Computed values

Co2Gd2Mn in Immm by DFT (PBEsol) (remark: not the ground state) => K0 95 GPa
ordered Mg0.75Cd0.25O in P3m1 by PET-OMAD-S (machine-learned potential) => K0 112 GPa
CdZn2HgSeTe3 in Cm by Stillinger-Weber (force field) => K0 53 GPa
Cu2GeP4Sn in I-4 by MACE-MPA-0 (machine-learned potential) => K0 65 GPa
Ca6SeS4 in C2/m by DFT (PBEsol) => K0 50 GPa
Cd4Hg3MgSe8 in P3m1 by PET-MAD-S 1.6+D3(BJ) (machine-learned potential) => K0 50 GPa
In2GaAl2N5 in Cm by PET-MAD-S 1.6 (machine-learned potential) => K0 176 GPa
HfMoS3Te in P3m1 by rVV10 => K0 42 GPa
Ba2ScBiO6 in Fm-3m by MACE-MPA-0 (machine-learned potential) => K0 116 GPa
hcp Sc in P63/mmc by r2SCAN meta-GGA => K0 55 GPa; vs measured: bulk modulus 56.6 GPa (CRC Handbook value)
BaInPdSi2 in I4mm by DFT (PBEsol) => K0 77 GPa
HfO8Zn6 in Fm-3m by MACE-MPA-0 (machine-learned potential) => K0 143 GPa
Nb2W2O11 in R-3m by rVV10 => K0 53 GPa
Cd4S2SeTe in R3m by PET-MAD-S 1.6 (machine-learned potential) => K0 49 GPa
ordered Ga0.875Al0.125 in Fm-3m by PET-MAD-S 1.6 (machine-learned potential) => K0 53 GPa
C2N2Ti7Zr in Imm2 by DFT (PBEsol) => K0 202 GPa